First-principles data

tetragonal MgCs2SiO4 [I-4] by HSE06 hybrid DFT → calculated band gap 6.00 eV
rhombohedral TiFr2F6 [R-3m] by HSE06 hybrid DFT → calculated band gap 7.31 eV
monoclinic TlRb2CsSe2 [P21/m] by HSE06 hybrid DFT → calculated band gap 2.41 eV
hexagonal BiRaNa [P-62m] by HSE06 hybrid DFT → calculated band gap 0.48 eV
FeIr [Pm-3m] by DFT (PBE) → calculated band gap 0.00 eV
tetragonal Bi4Te2O9Br2 [P4mm] by HSE06 hybrid DFT → calculated band gap 3.02 eV
Hg3Se2Cl2 [I213] by HSE06 hybrid DFT → calculated band gap 2.89 eV; vs experiment: band gap 3.2 eV (diffuse reflectance)
cubic Ca3SbCl3 [Pm-3m] by DD-RSH-CAM with spin-orbit coupling → calculated band gap 3.43 eV